Computed values

MoCu8 [I4/mmm] was studied in GFN1-xTB (tight binding), where its average volume per atom equals 15 Å3/atom.
V2Pt6B [#225] was studied in GAM, where its average volume per atom equals 15 Å3/atom.
Sc2S [P63mc] (at 1 GPa) was studied in PBEsol, where its average volume per atom equals 20 Å3/atom.
Within r2SCAN, Cu4Zr2Te5S [#8] is found to have an average volume per atom of 25 Å3/atom.
Within r2SCAN, CrCo2NiN [#123] (remark: doubtful) is found to have an average volume per atom of 11 Å3/atom.
Within r2SCAN+SOC, Mo3CAs [#63] (ε_biax = +0.5% in the (001) plane) is found to have an average volume per atom of 14 Å3/atom.
In7P2As4Sb [#160] (under 6 GPa) was studied in GFN1-xTB (tight binding), where its average volume per atom equals 26 Å3/atom.
Within r2SCAN, NbPt2Al [#225] is found to have an average volume per atom of 16 Å3/atom.
BaPbHfNbO6 [P4/nmm] was studied in PBEsol, where its average volume per atom equals 14 Å3/atom.
Within PBEsol, LiSr4TaNb2O12 [#139] is found to have an average volume per atom of 13 Å3/atom.
KNaSrCaBr6 [#146] was studied in PBEsol, where its average volume per atom equals 34 Å3/atom.
CoAg6Cu5 [#71] was studied in PET-OMat-S (machine-learned potential), where its average volume per atom equals 15 Å3/atom.
Within PET-OMat-S (machine-learned potential), Au2Al2S3Te [C2] is found to have an average volume per atom of 24 Å3/atom.
Within PBEsol, α-lead dioxide [#60] is found to have an average volume per atom of 14 Å3/atom. In experiments on it, the volume is 13.49 Å³/atom (diffraction).
Fe4RhPd2Ni [#123] was studied in PBEsol, where its average volume per atom equals 13 Å3/atom.
Within PET-OMAD-S (machine-learned potential), Pd4In3 [#148] (ε_[1-100] = +0.75%, uniaxial) is found to have an average volume per atom of 17 Å3/atom.
Fe7Pt [P4/mmm] was studied in SevenNet-0 (machine-learned potential), where its average volume per atom equals 12 Å3/atom.
GaCdBi2 [#225] was studied in AM05, where its average volume per atom equals 26 Å3/atom.
Within r2SCAN, Sc5Sb4S [#71] (ε_[010] = -1.6%, uniaxial) is found to have an average volume per atom of 24 Å3/atom.
Within vdW-DF-C09, C6H9InF3NO [#14] is found to have an average volume per atom of 10 Å3/atom.
FeBr3 [R-3] (at 2 GPa) was studied in r2SCAN+rVV10, where its average volume per atom equals 25 Å3/atom.
Nb2CrSi6 [C222] was studied in MACE-MPA-0 (machine-learned potential), where its average volume per atom equals 14 Å3/atom.
Within MACE-MPA-0 (machine-learned potential), tungsten (ε_[110] = -1.5%, uniaxial) is found to have an average volume per atom of 16 Å3/atom. As measured, unstrained W (Im-3m) has a volume of 15.85 Å³/atom (diffraction).
Within PBEsol, Nb6Mo5Ni [Immm] is found to have an average volume per atom of 16 Å3/atom.